First-principles data

With r²SCAN+U, we obtain for monoclinic RaMn2O9As2 (C2) (remark: without scattering by spins) an a-axis lattice thermal conductivity κ_lat at 300 K (r2SCAN+U, phonon BTE) of 3.65 W/(m K), a b-axis lattice thermal conductivity κl at T = 300 K from Boltzmann transport theory at the r²SCAN+U level of 2.43 W/(m K), a c-axis lattice thermal conductivity at 300 K from the Boltzmann transport equation with r2SCAN+U of 1.98 W/(m K), a r2SCAN+U Boltzmann-transport lattice thermal conductivity κl along the highest-κ direction at 300 K of 3.66 W/(m K) and an average lattice thermal conductivity of the isotopically pure crystal at 300 K (BTE, r2SCAN+U) of 2.68 W/(m K). Calculations on orthorhombic CuNb2Si2 (Immm) with DFT-r2SCAN yield a phonon-limited resistivity at 300 K along the most conductive direction (r2SCAN, with any spin-orbit correction) of 20.23 μΩ cm. Calculations on the cubic Bi5Ba3O12(110) surface (Ia-3d) with DFT-r2SCAN yield a surface energy per unit area of 0.25 J/m2. With r²SCAN with the gap of HSE06, with independent particles, we obtain for tetragonal Sr3Al2O6 (tristrontium aluminate) (I4/mmm) a highest principal refractive index n_max (λ → ∞) of 1.82 and an E0 (Wemple-DiDomenico model) of 10.9 eV. Calculations on monoclinic V8Ni2O15 (C2/c) with r²SCAN+U yield a highest magnetic moment on any atom of 1.63 μB, a volume magnetization μ0M of 0.47 T, an absolute value of the spin polarization at EF of 100 % and an energy gain of the FM state over the most stable alternative spin configuration of -28 meV per magnetic atom. Calculations on hexagonal InTe (indium monotelluride) (P6_3/mmc) with HSE06+D3 yield a computed lowest direct bandgap of 1.08 eV, a density of 5.93 g cm⁻³ and an E_hull (compound itself excluded from the hull) of -18 meV per atom. As measured, InTe (I4/mcm) has a density of 6.29 g/cm³ (298 K). As measured, InTe (P63/mmc) has a band gap of 1.8 eV (film, 2 layers, scanning tunnelling spectroscopy). Calculations on chalcopyrite copper aluminum telluride (gap: HSE06, wavelength: 1550, thickness: 500) with an independent-particle absorption spectrum (r²SCAN, shifted to HSE06's gap) yield a computed absorption onset offset E_onset − Eg of 0.10 eV, a refractive index at 1550 nm of 2.86 and an optical anisotropy Δn (1550 nm) of 0.012. Experimentally, CuAlTe2 (I-42d) has a refractive index of 3.3 (chalcopyrite). With DD-r²SCANH with spin-orbit coupling, we obtain for rock-salt yttrium mononitride an Eg^dir − Eg (DD-r2SCANH) of 0.40 eV. Calculations on trigonal TiSrTeO6 (P312) with Boltzmann equation in r²SCAN yield an off-diagonal fraction κOD/κL at 300 K (BTE, r2SCAN) of 3.10 %, a lattice thermal conductivity anisotropy ratio κ_max/κ_min at 300 K (BTE, r2SCAN) of 1.71, a smallest eigenvalue of the κL tensor at 300 K (r2SCAN-BTE) of 4.02 W/(m K), a mean relative spectral width of the phonon modes at 300 K from Boltzmann transport theory at the r²SCAN level of 1.77 %, an isotropic average of the lattice thermal conductivity tensor at 300 K (Boltzmann transport, r2SCAN meta-GGA) of 5.93 W/(m K) and a direction-averaged κL (r2SCAN, 300 K, 20 nm grains) of 2.7 W/(m K). With phonons alone in PBEsol, at 300 K, we obtain for tetragonal Ti4ScN5 (I4/m) a 300 K mean free path of conduction electrons of 4.6 nm. With Boltzmann equation in r²SCAN+U, we obtain for BiMnVO5 (P-1) (remark: without scattering by spins) a lattice thermal conductivity anisotropy κ_max/κ_min at 300 K (r2SCAN+U, BTE) of 1.64, a κ_lat along the lowest-conductivity axis (T = 300 K, BTE, r²SCAN+U) of 2.37 W/(m K) and an isotropically averaged lattice contribution to the thermal conductivity at 300 K (DFT+U, r2SCAN functional) of 3.27 W/(m K). With DFT-HSE06, we obtain for AgZn3GaS5 (C2221) a heat of formation of -0.83 eV per atom. Calculations on orthorhombic SnCu2La2 (Cmmm) with DFT-r2SCAN yield an intermediate principal plasma energy normalized to the largest of 0.66, a planar-surface αs of 43 %, a visible light transmittance of a film 10 nm thick of 28 %, a plasmonic FOM (−Re ε/Im ε) at 800 nm of 0.17, a reflectivity R(λ = 800 nm) of 54 % and a reflectance contrast between polarisations at 800 nm of 4 points. With r²SCAN+rVV10, we obtain for orthorhombic Be2MgTe3 (Imm2) a G of 27 GPa and a Young's modulus of elasticity of 70 GPa. Calculations on ScAl3N4 (Amm2) with DFT-r2SCAN yield a total (electronic + ionic) dielectric constant of 9.4. As measured, Sc0.25Al0.75N (alloy, wurtzite, P63mc) has a static permittivity of 22 (film, along c, 300 K, capacitance-voltage). Calculations on orthorhombic CuK2P (Cmcm) with DD-r²SCANH with spin-orbit coupling yield an Eg^dir − Eg (DD-r2SCANH) of 0.10 eV.